Within DFT-HSE06, Ca3CdO4 in #139 is found to have an average volume per atom of 13.6 Å3/atom. Within r²SCAN+rVV10, KNb3Cl8 in P3m1 is found to have a shear modulus μ of 15 GPa and an elastic modulus of 38 GPa. Within r²SCAN+U+rVV10, Bi6Cu5O12 in P-1 is found to have an average volume per atom of 15.4 Å3/atom. trirutile Ta2VO6 was studied in r²SCAN+U, where its net magnetization equals 0.00 Bohr magnetons per atom. Within DFT-r2SCAN, LuWC2 in #227 is found to have a bulk modulus K of 257 GPa. sulvanite Cu3NbTe4 in #215 was studied in DD-r²SCANH with spin-orbit coupling, where its calculated energy band gap equals 1.58 eV. Within DFT-r2SCAN, Ni2GaGeSi2 in #160 is found to have an average volume per atom of 13.9 Å3/atom. La3Sc2Al3O12 in Ia-3d was studied in r²SCAN+U ΔSCF, scaled to measurement, where its estimated E_abs (Ce³⁺, lowest 4f→5d) equals 2.47 eV. Within DFT-HSE06, Ba7Cu8PdSi16O48 in Cm (remark: the magnetic order is undecided) is found to have a maximum local magnetic moment of 0.74 Bohr magnetons, a saturation magnetization of 0.00 T and a lowest energy among non-FM spin configurations, referenced to FM of -3 meV per magnetic atom. RuTaO4 in #113 was studied in DFT-r2SCAN, where its E_f equals -2.24 eV/atom. NiPSe(210) surface in #198 (NSP calculation) was studied in DFT-r2SCAN, where its electron work function equals 5.12 eV. RhTa2F12·2H2O in #2 was studied in r²SCAN+rVV10, where its calculated density equals 4.75 g/cm³, its signed distance to the hull of all other phases (positive above) equals 56 meV atom⁻¹ and its E_coh equals 4.82 eV/atom. Within DFT-r2SCAN, MnTa3O6(011) surface in #71 is found to have a specific surface energy of 0.88 J m-2. Within r²SCAN+rVV10, Na2MoO2F4·H2O in #19 is found to have an average volume per atom of 11.7 Å3/atom. As measured, it has a volume of 12.48 Å³/atom (173 K, diffraction). Within DFT-r2SCAN, Hf3Zr2Nb3N8 in Cmme is found to have a calculated density of 10.07 g/cm³, a signed distance to the hull of all other phases (positive above) of 98 meV atom⁻¹, an E_coh of 7.13 eV/atom and a Fermi-level density of states of 0.26 per eV per atom. Within DFT-PBEsol, Ca4IrIn in #216 is found to have a shear modulus μ of 16 GPa and an elastic modulus of 41 GPa. Within the study of doping limits (r²SCAN, against HSE06's band edges), 3R-copper indium oxide is found to have a p-type dopability limit above the valence band edge of -0.41 eV and an n-type doping limit below the conduction band minimum of -0.23 eV. TlFe(CO3)(SeO3) in #159 was studied in r²SCAN+U+rVV10, where its average volume per atom equals 13.8 Å3/atom. LuBeAlO4 in Pnma was studied in DFT-HSE06, where its calculated energy band gap equals 6.63 eV. Within DFT-r2SCAN, LiGdH2O in #62 is found to have an average volume per atom of 10.3 Å3/atom. Within DFT-r2SCAN, La2Pd2O5 in P42/m is found to have a shear modulus μ of 57 GPa and an elastic modulus of 151 GPa. Ba2Y2Si2O9 in #14 was studied in r²SCAN0, where its average volume per atom equals 15.2 Å3/atom. Zr3N2(11-26) surface in #167 was studied in DFT-r2SCAN, where its specific surface energy equals 2.18 J m-2. Within PBE0, delta-LiV2O5 in #63 is found to have a calculated minimum vertical gap between the valence and conduction bands of 3.14 eV, a calculated density of 3.12 g/cm³ and a signed distance to the hull of all other phases (positive above) of 43 meV atom⁻¹. Ca24Sn3XeO32 in P4/mmm was studied in r²SCANh, where its net magnetization equals 0.00 Bohr magnetons per atom. Within DFT-r2SCAN, WIr2 in #57 is found to have a calculated density of 21.42 g/cm³, a signed distance to the hull of all other phases (positive above) of 84 meV atom⁻¹, an E_coh of 7.69 eV/atom and a Fermi-level density of states of 0.56 per eV per atom. CuZr2N2S2 in #10 (NSP calculation) was studied in DFT-r2SCAN, where its average volume per atom equals 15.5 Å3/atom. Within DFT-r2SCAN, Sr2Ni2GeP(101) surface in #4 (NSP calculation) is found to have a specific surface energy of 1.02 J m-2. Within HSE06+D3, K4Na2(O2)3 in #61 is found to have an E_f of -1.17 eV/atom. Within DFT-r2SCAN, Na6Cu7O14 in #12 (remark: the magnetic order is undecided) is found to have a net magnetization of 0.04 Bohr magnetons per atom. VMo7PdAu3(001) surface in #12 (slab: large) was studied in RPBE, where its energy of adsorption of OH (GGA-RPBE) equals 1.06 eV, its energy of adsorption of COOH (GGA-RPBE) equals 0.16 eV and its ΔE_OH* − ΔE_COOH* calculated with RPBE equals 0.90 eV. Within DFT-r2SCAN, NdCoSiF in #129 is found to have an E_f of -1.89 eV/atom.